Simulation summary

Task: estimate the RS-DDH result for Cu$_{2}$TeI$_{6}$ (R$\bar{3}$, rhombohedral).
Answer: computed E$_{g}$ (direct) 2.123 eV

Task: estimate the r2SCAN result for KCd2InTe3Se (Cm).
Answer: ΔE$_{f}$ -0.69 eV per atom

Q: What does LDA give for Cu$_{3}$O (P6$_{3}$22, hexagonal) (in the Cu$_{3}$N lattice)?
A: The density of states N(E) averaged over approximately E$_{F}$ ± 0.2 eV is 0.179 states/eV per atom.

Experiment gives BaSi2 (orthorhombic, Pnma) a highest zone-centre phonon of 486 cm⁻¹ (film, Raman microscopy).
Q: What does r2SCAN give for trigonal BaSi$_{2}$ (P$\bar{3}$m1, trigonal) (-1.5% equibiaxial strain in (10$\bar{1}$0)) (remark: without LO-TO splitting)?
A: The highest Γ-point phonon frequency is 417 cm-1.